DFT results

r2SCAN meta-GGA predicts that the (101) surface of V8Pt in I4/mmm (8.6 Å film) has a nearest-neighbor distance averaged over all atoms of 2.456 angstrom, a slab thickness between the outermost nuclei of 7.269 angstrom and a shortest interatomic contact of 2.363 angstrom.
HSE06+D3(BJ) gives a zirconium substitutional on gallium (site 1 of 2) in gamma-GaSe (site fraction 1/14) (remark: doubtful: it includes the strain energy of another functional's geometry) a substitutional energy of 0.99 eV.
MS0 gives the V-Mo-Ru compound V₃Mo₂Ru in P4/mmm, #123 a computed band gap of 0.00 eV.
DFT (PBEsol) predicts that the (0001) surface of FeRh4Si2 in R-3m (19.9 Å film) has a nearest-neighbor distance averaged over all atoms of 2.428 angstrom, a slab thickness between the outermost nuclei of 18.06 angstrom and a shortest interatomic contact of 2.393 angstrom.
PET-OMAD-S (machine-learned potential) gives ZnSnAsSb in Cc a ΔE_f of -0.08 eV per atom.
PET-OMat-S (machine-learned potential) predicts that the (110) face of Ir-Zn-Al compound Ir₂ZnAl in Fm3̄m, #225 (12.7 Å slab) has a surface energy per unit area of 1.92 J/m².
PBEsol+DMFT predicts that Mo₂Co₃Si₄ (molybdenum cobalt silicide) in Imm2, #44 has a max. long-lived d moment (PM state) of 0.167 μ_B, a largest unscreened (instantaneous) d-shell local moment of 1.765 μ_B and a quasiparticle mass enhancement of 1.182.
RPA@r2SCAN predicts that SrB₂C₂ in I4/mcm, #140 has a ΔE_f of -0.38 eV per atom.
r2SCAN meta-GGA predicts that the (112̄0) face of Co-Cu compound Co₄Cu₃ in R3̄m, #166 (6.2 Å slab) has a net magnetic moment μ of 1.08 Bohr magnetons per atom.
MACE-MPA-0+D3(BJ) (machine-learned potential) predicts that Sb₂OS₂ in Cmc2₁, #36 (remark: doubtful: it relaxed to a cell whose proportions differ from the given one's by over 8%) has a volume of 21.2 A^3/atom. When Sb2OS2 (P-1) is measured, the volume is 21.36 Å³/atom (diffraction).
HSE06 hybrid DFT predicts that the Pt-Al compound Pt₅Al in P4/mmm, #123 has a computed band gap of 0.00 eV.
r2SCAN0 predicts that cubic CaF₂ has a median optical excitation energy of 15.95 eV.
MACE-MPA-0 (machine-learned potential) predicts that TiAlCoCu2 in Cmcm has a Voigt–Reuss–Hill shear modulus of 62.10 GPa, an E_Hill of 164.2 GPa, a frequency of the highest optical mode at Γ in the computed cell of 328.6 cm-1, an energy relative to the composition-weighted average of Ti₂CoCu₂ and Al₂CoCu₂ in their I4/mmm forms of -100.7 meV per atom, a Poisson's ratio (Voigt–Reuss–Hill average) of 0.322 and a polycrystalline longitudinal sound velocity of 5.922 km s⁻¹.
DFT-LDA predicts that an indium substitutional on manganese in MnSe (manganese selenide) in P4/nmm, #129 (site fraction 1/16) has an average DOS within approximately ±0.4 eV of the Fermi level of 0.454 states/eV per atom, a spin polarisation of the electronic states near the Fermi level of -16.16 %, a net spin magnetic moment per cell of 5.236 μ_B and a highest spin moment of any atom of 4.179 μ_B.
r2SCAN+rVV10+SOC predicts that the (110) surface of La2InGa in P4/mmm (8.0 Å film) has a surface energy per unit area of 1.05 J/m².
HSE06 hybrid DFT predicts that a strontium substitutional on calcium in Ca-Sc-Pt compound CaSc₂Pt₃ in P4/mmm, #123 (site fraction 1/4) has an average DOS within approximately ±0.4 eV of the Fermi level of 0.437 states/eV per atom.
PET-OMat-S (machine-learned potential) gives a neutral Al-on-Na antisite in Na2H4AlO4Cl in P4/nmm (48-atom cell, from the pure elements) (remark: doubtful: the cell's symmetry or starting geometry may have kept it from a lower structure) a formation energy of 2.57 eV.
DFT-LDA predicts that a neutral yttrium vacancy in YAlGe (yttrium aluminum germanide) in I4/mmm, #139 (30-atom host supercell) has an average DOS within approximately ±0.4 eV of the Fermi level of 0.411 states/eV per atom.
r2SCAN+rVV10 predicts that an ultrathin sheet of FePd₂O₆ (iron palladium oxide) in P3̄1m, #162 (2-layer slab) has a vacuum work function of 7.21 eV.
HSE06+D3(BJ) gives a neutral Nb vacancy (next to 3 S and 3 Se) in Nb2Sn2S7Se in P3m1 (36-atom cell) an average DOS within approximately ±0.4 eV of the Fermi level of 0.221 states/eV per atom.
r2SCAN meta-GGA predicts that the (110) surface of NiAlGe in F-43m (9.9 Å film) has a nearest-neighbor distance averaged over all atoms of 2.391 angstrom, a slab thickness between the outermost nuclei of 7.900 angstrom and a shortest interatomic contact of 2.361 angstrom.
DFT (PBEsol) gives a chromium substitutional on gallium in alpha-AgGaO₂ (with 14.3% chromium) a net spin magnetic moment per cell of 3 μ_B.
DFT (PBEsol) gives Ag₂InSbSe₄ in Aem2, #39 a m_e* of 0.36 m_e.
HISS gives a neutral Pd-on-Y antisite in YPd4Al3 in R-3m (32-atom cell) an average DOS within approximately ±0.4 eV of the Fermi level of 0.294 states/eV per atom.